DFT results

Task: estimate the HSE06 hybrid DFT result for Au1 Cs2 H6 In1 (Cm).
Answer: bulk modulus K 7 GPa

Task: estimate the DFT (PBEsol) result for Ge6 S1 Se2 Te3 (C2) (keeping the Sn6Se2Te3S lattice).
Answer: lowest zone-center optical phonon frequency (negative if imaginary) -87.51 1/cm

Task: estimate the DD-r²SCANH result for Bi4 O7 (P-1) (+3% (100) biaxial strain).
Answer: theoretical energy band gap 2.67 eV
In experiments on unstrained Bi4 O7 (P-1), the band gap is 1.89 eV (optical gap quoted from earlier work).

Q: What does HSE06+D3(BJ) give for C3 W2 (P6_3/mmc)?
A: The DOS within ~0.2 eV of EF is 0.123 states/eV per atom.

Q: What does r²SCAN+D3(BJ)+SOC give for HfSn2S5Se (P3m1)?
A: The E_f is -0.99 eV atom⁻¹.

Task: estimate the DFT (PBEsol) result for In1 O3 P1 (Cmc2_1).
Answer: bulk modulus K 73 GPa

Task: estimate the PET-MAD-S 1.6+D3(BJ) (machine-learned potential) result for Al1 N3 Sc2 (I4/mmm) (remark: without LO-TO splitting).
Answer: highest Γ-point phonon frequency 742 1/cm

Q: What does DFT (PBEsol) give for Pd2 V1 Zn1 (Fmmm)?
A: The polycrystalline transverse sound velocity is 2.664 km/s and the Debye temperature (elastic) is 369.9 K.

Q: What does PET-OMat-S (machine-learned potential) give for Ca2 Ni2 Zn1 (Immm)?
A: The mean atomic volume is 19.2 Å³ per atom.

Q: What does MN12-L give for hexagonal CsMgCl3 (P63/mmc)?
A: The theoretical min. direct gap is 5.611 eV.
In experiments on it, the band gap is 8.5 eV.

Task: estimate the r2SCAN meta-GGA result for Li1 Pt1 Tl1 Zr1 (F-43m).
Answer: E_f -0.66 eV atom⁻¹

Task: estimate the MACE-MPA-0 (machine-learned potential) result for Cu1 Mo4 Nb1 Pt2 (P-4m2).
Answer: mean atomic volume 15.7 Å³ per atom

Task: estimate the mTASK result for B1 Ga3 P3 Sb1 (Amm2) (remark: doubtful: the gap is so narrow that the bands may be crossed or inverted).
Answer: theoretical min. direct gap 0.047 eV

Q: What does SG4 give for Ni1 Rh4 (I4/m) (external pressure of 2.5 GPa)?
A: The DOS within ~0.2 eV of EF is 1.469 states/eV per atom.

Q: What does GAM give for NaBe4As3 (P4/mmm)?
A: The E_f is 0.30 eV atom⁻¹.

Task: estimate the optB88-vdW result for ordered FrMg0.5Zn0.5I3 (P-3m1).
Answer: E_f -1.44 eV atom⁻¹

Q: What does PET-OMat-S (machine-learned potential) give for Ba3 Lu4 O9 (R3) (+1.5% [1-100] uniaxial strain)?
A: The mean atomic volume is 16.5 Å³ per atom.
Experimentally, unstrained Ba3 Lu4 O9 (R3) has a volume of 16.24 Å³/atom (diffraction).

Q: What does HSE06 hybrid DFT give for Au3 Mg1 Ti2 (P4/mmm)?
A: The theoretical energy band gap is 0.00 eV.

Q: What does DFT (PBEsol) give for B20 ruthenium monosilicide (-0.5% [110] uniaxial strain)?
A: The mean atomic volume is 12.9 Å³ per atom.

Task: estimate the HSE06 hybrid DFT result for As2 B7 P3 Sb2 (R3m).
Answer: theoretical energy band gap 0.83 eV

Task: estimate the DFT (PBEsol) result for Ba1 Ge1 Mn1 (P4/nmm) (-3% (100) biaxial strain) (remark: doubtful: this method may have relaxed the cell to another structure than the given one; without LO-TO splitting).
Answer: highest Γ-point phonon frequency 282 1/cm

Task: estimate the HISS result for ordered Cd0.5Zn0.5GeSb2 (I-4).
Answer: theoretical energy band gap 0.64 eV

Q: What does r2SCAN meta-GGA give for Cd1 Cu2 Se2 Si1 Te2 (C2) (remark: doubtful)?
A: The average high-frequency dielectric constant is 9.678 and the directionally averaged long-wavelength refractive index is 3.111.

Q: What does HSE06 hybrid DFT give for Br2 Ca1 Cd1 (R-3m) (remark: without LO-TO splitting)?
A: The highest Γ-point phonon frequency is 237 1/cm.